| Crystal | Space group | System | experiment | Functional | Remark | Result |
|---|---|---|---|---|---|---|
| ordered Cd0.5Hg0.5Se0.25Te0.75 | R3m | (11-20) surface, 11.6 Å thick film | - | PBE+D3(BJ) | - | ionization energy 5.1 eV |
| Cu2InScO4 | P-3m1 | (11-20) surface, 4.9 Å thick film | - | r2SCAN+D3(BJ) | - | electron affinity 3.6 eV |
| In2GaTe3 | Immm | - | - | PBE | - | density of states within about 0.4 eV of the Fermi level 0.410 states/eV per atom |
| rh-indium sesquioxide | - | (0001) surface, 7.3 Å thick film | - | PBEsol | - | mean distance to the nearest neighbour 2.064 Å; distance between the film's outermost nuclei 4.899 Å; shortest distance between two atoms 1.988 Å |
| ordered Ta0.5Nb0.5P | Cm | point defect Zr_Nb (site 1 of 3), on 1 of 9 sublattice sites | - | PBEsol | - | density of states within about 0.4 eV of the Fermi level 0.244 states/eV per atom |
| rutile MoO2 | P42/mnm | (001) surface, 6.3 Å film | - | PBEsol | - | theoretical band gap 0.0 eV |
| AlGaCuO4 | Cm | - | - | r2SCAN | doubtful | density of states within about 0.4 eV of the Fermi level 0.333 states/eV per atom |
| ordered Hf0.5Zr0.5SeTe | P2/m | free-standing 2D crystal, 2 layers thick | - | r2SCAN | - | density of states within about 0.2 eV of the Fermi level 0.093 states/eV per atom |
| GdN | - | (001) film, about 10 Å thick, with Ti for the outermost Gd | - | PBE | - | density of states within about 0.2 eV of the Fermi level 0.415 states/eV per atom; spin polarisation near the Fermi level -17.26 %; largest spin moment on one atom 6.789 μB |
| Si2C3 | I-4m2 | point defect F_C (site 4 of 4), on 1 of 30 sublattice sites | - | PBE | doubtful | substitution energy 1.2 eV |
| NdOI | P4/nmm | free-standing 2D crystal, 1L | - | PBE+D3 | - | largest spin moment on one atom 3.272 μB |
| ordered BiGa0.5Al0.5O3 | R3 | point defect Mg_Bi (site 1 of 2), on 1 of 8 sublattice sites | - | MACE-MPA-0+D3(BJ) (machine-learned potential) | - | substitution energy -2.0 eV |
| Ni2MnIn | Fm-3m | neutral point defect V_Mn, relative to the pure elements, supercell of 32 atoms | - | PBEsol | - | defect formation energy 1.5 eV |
| Pb4SnS2Se3 | R-3m | - | - | SevenNet-0 (machine-learned potential) | without LO-TO splitting | top optical phonon 197 cm-1 |
| NbOBrI | C2 | sheet, 1 layer | - | LDA | doubtful: it includes the strain energy of another functional's geometry | energy of formation -1.8 eV/atom |
| aluminium antimonide | F-43m | - | shear modulus = 32.5 GPa (isotropic average), Young's modulus = 79.4 GPa (zincblende, isotropic polycrystal average), C11 = 89.39 GPa (sphalerite, 300 K, ultrasonic wave propagation), C12 = 44.27 GPa (single crystal, 300 K), C44 = 41.55 GPa (sphalerite, 300 K, ultrasonic wave propagation), Poisson's ratio = 0.268 (isotropic average of measured elastic constants) | PET-OMat-S (machine-learned potential) | - | shear modulus (Hill average) 28.39 GPa; Young's modulus (Hill average) 71.45 GPa; elastic constant C11 75.32 GPa; elastic constant C12 36.25 GPa; elastic constant C44 36.48 GPa; Poisson's ratio (Hill average) 0.258 |